First-principles data

As measured, Au3Pd (alloy, Fm-3m) has a formation enthalpy of -32 kJ/mol (298 K, direct reaction calorimetry). Within MS2, Au3Pd [Fm-3m, no. 225] (remark: doubtful: it includes the strain energy of another functional's geometry) is found to have an E_form of -0.02 eV/atom.
GaIn2Te3 [Immm, no. 71] was studied in r²SCAN, where its lattice parameter a equals 4.308 Å, its unit cell dimension b equals 6.203 Å and its unit-cell edge length c equals 12.91 Å.
Within r²SCAN, tantalum incorporated on the antimony sublattice in LaO4Sb [Pbcn, no. 60] (1 in 8) is found to have an energy of substitution of -5.51 eV.
HfO4Sn [P21/m, no. 11] was studied in PBEsol, where its volume per atom equals 11.5 A^3/atom.
In the lab, bulk O2Si (P42/mnm) shows an optical gap of 8.75 eV (single crystal, 290 K, optical absorption threshold). Within PBE, the (0001) face of α-quartz O2Si [P3121, no. 152] (7.3 Å film) is found to have a computed Eg (direct) of 3.573 eV.
Within PBEsol, the (0001) face of dhcp Co [P63/mmc, no. 194] (4.0 Å film) is found to have a mean nearest-neighbour distance of 2.357 Å, a film thickness measured between the outermost atomic centers of 1.885 Å and a separation of the closest pair of atoms of 2.357 Å.
BiLi4O12TaV2 [R3, no. 146] was studied in PBEsol, where its elastic constant C33 equals 218.6 GPa, its elastic constant C44 equals 41.19 GPa, its ω_max(Γ) of the simulation cell equals 873.3 1/cm, its Poisson's ratio νH in the Hill approximation equals 0.287, its polycrystalline longitudinal sound velocity equals 5.483 km/s and its transverse wave speed cT in a polycrystalline solid equals 2.997 km/s.
The neutral zirconium vacancy in GaZr2 [I4/mcm, no. 140] (24-atom cell) was studied in r²SCAN, where its electronic density of states near the Fermi level (within about 0.4 eV) equals 0.953 states/eV per atom.